Computed values

| Compound | Symmetry | Case | Theory | Theoretical lowest direct bandgap [eV] | experiment |
|---|---|---|---|---|---|
| M'-YTaO4 | P2/c | (010) surface, 16.3 Å film | HSE06@PBE | 6.173 | bulk YTaO4 (C2/c): band gap = 5.0 eV (transmittance) |